| formula | method | average volume per atom [Å³/atom] | lab value |
|---|---|---|---|
| antifluorite K2ReBr6 | DFT-PBE | 33.4 | volume = 31.65 Å³/atom (diffraction) |